Calculated properties

Ca2HgNAs in P4/mmm, in the Ca2HgNSb lattice by HSE06 hybrid DFT -> average DOS within approximately ±0.2 eV of the Fermi level 0.174 states/eV per atom
Ag3NbS2TeSe in Cm, -2% biaxial strain in the (001) plane by SevenNet-0 (machine-learned potential) -> V/N 29.2 A^3/atom
Ti2Rh2Co3Ni in Fmmm, under uniaxial strain of +1.2% in the [001] direction by r2SCAN+SOC -> average DOS within approximately ±0.2 eV of the Fermi level 0.905 states/eV per atom
Ni5GeSn in P4/mmm by AM05 -> formation energy from the elements -0.23 eV atom⁻¹
GdScO2 in R-3m, at 4 GPa by DFT (PBEsol) -> minimum optical phonon frequency ω_min at the Γ point (imaginary modes negative) 129.3 cm⁻¹
VGeAs in I4mm by HSE06 hybrid DFT -> incompressibility 146 GPa
RhCu3 in Pmmm by SCAN (remark: doubtful: it includes the strain energy of another functional's geometry) -> formation energy from the elements 0.06 eV atom⁻¹
cubic BaSi2 by DFT (PBEsol) -> polycrystalline longitudinal sound velocity 4.918 km/s, polycrystalline transverse sound velocity 2.846 km/s, Debye characteristic temperature from elastic data 323.2 K; vs lab value: BaSi2 (Pnma): longitudinal speed of sound 4.1 km/s (measured sound velocity), Debye temperature 260 K
CdZn2HgSeTe3 in Cm by r2SCAN meta-GGA (remark: without LO-TO splitting) -> maximum zone-center phonon frequency (no LO-TO splitting) 182 cm⁻¹
CaZrSiGeO7 in P1 by r2SCAN+D3(BJ)-ATM (remark: doubtful: it includes the strain energy of another functional's geometry) -> formation energy from the elements -3.04 eV atom⁻¹
Ag2Al2SSe3 in C2 by PET-OMAD-S (machine-learned potential) -> V/N 23.1 A^3/atom
Na2CdHfSe2Te2 in Fmm2 by HSE06 hybrid DFT -> density 4.487 g/cm^3, mean NN distance 2.689 Å, a 8.666 Å, cell parameter along the b axis 9.067 Å, c lattice constant 14.13 Å, mean Na-site bond distance (CN = 4) 2.983 Å
SrRuP in P4/nmm, -0.8% biaxial strain in the (001) plane by r2SCAN meta-GGA -> average DOS within approximately ±0.2 eV of the Fermi level 0.506 states/eV per atom, energy relative to the unstrained structure 1.689 meV/atom, mean in-plane stress (negative in compression) -1.462 GPa
CdThBr6 in C2/m by HSE06+D3(BJ) -> calculated smallest valence-to-conduction band gap at the same k-point 4.209 eV, Voigt–Reuss–Hill shear modulus 10.79 GPa, polycrystalline Young's modulus (Hill) 27.50 GPa, Poisson's ratio from the Hill-averaged bulk and shear moduli 0.275
Pb2CdS3 in Immm, biaxial ε∥ = +4.5%, (001) plane by DD-RSH-CAM -> calculated smallest valence-to-conduction band gap at the same k-point 1.654 eV
HfAuCu4 in F-43m, at 8 GPa by r2SCAN+SOC -> V/N 13.0 A^3/atom
Rb6Au4BrCl in I4/mmm by r2SCAN meta-GGA -> density 5.767 g/cm^3, mean NN distance 3.510 Å, a 5.745 Å, c lattice constant 24.71 Å, average Rb-site bond length (first coordination sphere) 3.713 Å
CsLiCdTeSe in C2221 by DFT-LDA -> electron effective mass m* 0.16 m0
LaCuSnS3 in P21/m by DFT (PBEsol) (remark: without LO-TO splitting) -> maximum zone-center phonon frequency (no LO-TO splitting) 289 cm⁻¹
ordered Sn0.375Ge0.25Si0.375 in P3m1 by HISS -> incompressibility 68 GPa
ordered Si0.5Ge0.5O2 in P1, biaxial ε∥ = +1%, (100) plane by rigid-ion Morse (force field) (remark: doubtful) -> energy relative to the unstrained structure 1.181 meV/atom, mean in-plane stress (negative in compression) 1.428 GPa
SiC in Ama2 by optPBE-vdW -> average DOS within approximately ±0.4 eV of the Fermi level 0.168 states/eV per atom
MnPd2PtO6 in Cmmm by r2SCAN meta-GGA -> V/N 11.2 A^3/atom
InGa2Bi3 in I-4m2 by PET-OMAD-S (machine-learned potential) -> incompressibility 38 GPa